First-principles data

Ag<sub>2</sub>Se (P-3m1, no. 164) by LDA (VWN) (remark: doubtful) => mean Fermi velocity 4.330 10⁵ m/s
β-NaFeO2-type ZnGeN<sub>2</sub>, +1% [001] uniaxial strain by PET-MAD-S 1.6 (machine-learned potential) => energy relative to the unstrained cell 1.163 meV/atom, uniaxial stress, positive in tension 3.353 GPa
LuMnOTe2 (C2/m) by PET-OMat-S (machine-learned potential) => bulk modulus 52 GPa
CV<sub>2</sub> (P-3m1, no. 164), (11-20) in-plane biaxial strain of -1% by SCAN (remark: doubtful: the average over energy may be far from the value at the Fermi level itself, and can even change the other way) => density of states within about 0.2 eV of the Fermi level 0.416 states/eV per atom
V<sub>3</sub>AlN<sub>2</sub> (P6<sub>3</sub>/mmc, no. 194) by MS0 => calculated band gap 0.00 eV
YRu<sub>3</sub>Si<sub>2</sub> (P6/mmm, no. 191), (10-10) in-plane biaxial strain of +1% by r²SCAN => volume 16.1 Å³ per atom
B-Ta<sub>2</sub>O<sub>5</sub> (C2/c, no. 15), -1.5% [100] uniaxial strain by GW (G₀W₀@r2SCAN) => calculated smallest direct gap 5.015 eV [experiment: unstrained Ta2O5 (Amm2): band gap 4.0 eV (powder, diffuse reflectance)]
Hf<sub>4</sub>Ru<sub>5</sub>In (P4/mmm, no. 123) by vdW-DF3-opt1 => density of states within about 0.2 eV of the Fermi level 0.236 states/eV per atom
Na<sub>3</sub>PSe<sub>4</sub> (Pmn2<sub>1</sub>, no. 31) by HSE06 => volume 30.2 Å³ per atom
HfZr<sub>2</sub>PtTe<sub>8</sub> (P2/m, no. 10) by LDA (remark: doubtful: it includes the strain energy of another functional's geometry) => formation energy -0.67 eV per atom
CaSnO3 (R-3), -4.5% biaxial strain in the (0001) plane, other dimensions held by TASK => mean electron effective mass 0.49 electron masses
Rh<sub>2</sub>ZnPdBi<sub>8</sub> (I4/mmm, no. 139) by rev-vdW-DF2 => calculated band gap 0.00 eV
C32H30O8S2 (P-1), at 2 GPa by HISS (remark: doubtful: the k-points may have missed a band edge, or a crossing of bands) => mean electron effective mass 3.65 electron masses
ordered TiCuGe<sub>0.5</sub>Si<sub>0.5</sub>Sb (P-4m2, no. 115), keeping the Zr<sub>2</sub>Cu<sub>2</sub>GeSiSb<sub>2</sub> lattice by r²SCAN => bulk modulus 68 GPa
ordered Ta<sub>0.1</sub>Nb<sub>0.9</sub> (P4/mmm, no. 123) by HSE06 => calculated band gap 0.00 eV
Fe2AlB2 (Cmmm), spins parallel by GGA-PBEsol => density of states within about 0.4 eV of the Fermi level 0.493 states/eV per atom, spin polarisation near the Fermi level -6.97 %, largest spin moment on one atom 1.206 μB [experiment: Fe2AlB2 (orthorhombic Fe2AlB2 type, Cmmm): ordered moment 1.4 μB (for Fe, neutron powder diffraction)]